Computed values

We ran PET-MAD-S 1.6 (machine-learned potential) on trigonal GaB2P3 (P3m1) (remark: without LO-TO splitting) and found that its highest zone-center phonon is 758 cm⁻¹.

When orthorhombic ordered Sn0.125Si0.375Ge0.5 (Pmm2) (+2% (001) biaxial strain) is calculated with GFN1-xTB (tight binding) (remark: without LO-TO splitting), the highest zone-center phonon is 330 cm⁻¹.

We ran PBE on monoclinic CuInTe2 (C2/m) (remark: without LO-TO splitting) and found that its highest zone-center phonon is 150 cm⁻¹.

We ran PBE on a nanosheet of VS2 (remark: without LO-TO splitting) and found that its highest zone-center phonon is 424 cm⁻¹.

We ran MACE-MPA-0 (machine-learned potential) on trigonal SnCd2ZnO4 (P3m1) (remark: without LO-TO splitting) and found that its highest zone-center phonon is 448 cm⁻¹.

We ran PET-MAD-S 1.6 (machine-learned potential) on rhombohedral MgPbSe2 (R3m) (remark: without LO-TO splitting) and found that its highest zone-center phonon is 276 cm⁻¹.

We ran PBE on CdZnSiO4 (Pmma) (remark: without LO-TO splitting) and found that its highest zone-center phonon is 875 cm⁻¹.

We ran PBEsol on SnSi3O8 (Immm) (remark: without LO-TO splitting) and found that its highest zone-center phonon is 912 cm⁻¹.

We ran PET-OMat-S (machine-learned potential) on RhPt2Pd2Au3 (P2/m) (remark: without LO-TO splitting) and found that its highest zone-center phonon is 195 cm⁻¹.

We ran PBEsol on CsPbCl2Br perovskite (P4/mmm) (uniaxially strained by -3% along [100]) (remark: without LO-TO splitting) and found that its highest zone-center phonon is 177 cm⁻¹.

We ran PBEsol on trigonal GeSi2 (P-3m1) (remark: without LO-TO splitting) and found that its highest zone-center phonon is 488 cm⁻¹.

We ran LDA on monoclinic Ru2PS2Br (P2_1) (remark: without LO-TO splitting) and found that its highest zone-center phonon is 464 cm⁻¹.

We ran PET-MAD-S 1.6 (machine-learned potential) on Cs2ZrF4I2 (P4/mmm) (remark: without LO-TO splitting) and found that its highest zone-center phonon is 552 cm⁻¹.

We ran PET-OMat-S (machine-learned potential) on orthorhombic Ag3Cu3Sn2 (Amm2) (remark: without LO-TO splitting) and found that its highest zone-center phonon is 178 cm⁻¹.

In the lab, ZnS (F-43m) shows a highest zone-centre phonon of 277.5 cm⁻¹ (16 K, Raman scattering). When rhombohedral ZnS (R3m) is calculated with PBEsol (remark: without LO-TO splitting), the highest zone-center phonon is 337 cm⁻¹.

We ran MACE-MPA-0 (machine-learned potential) on HfZr2TiN4 (Pmm2) (remark: without LO-TO splitting) and found that its highest zone-center phonon is 522 cm⁻¹.